Heusler YCu₂In | DFT-PBE | volume 18.4 Å³/atom [measured: volume = 17.98 Å³/atom (diffraction)]